Calculated properties

At the WC level, LiK₂BiF₆ (No. 148) shows a volume of 16 Å³ per atom.
In experiments on CsPbF3 (Pm-3m), the volume is 21.77 Å³/atom (diffraction). According to PET-MAD-S 1.6+D3(BJ) (machine-learned potential), cubic perovskite caesium lead fluoride has a volume of 22 Å³ per atom.
At the MACE-MPA-0 (machine-learned potential) level, Li₂AuInCl₆ (No. 146) shows a volume of 24 Å³ per atom.
At the r2SCAN+rVV10 level, Na₂LiTaS₄ (No. 111) shows a volume of 35 Å³ per atom.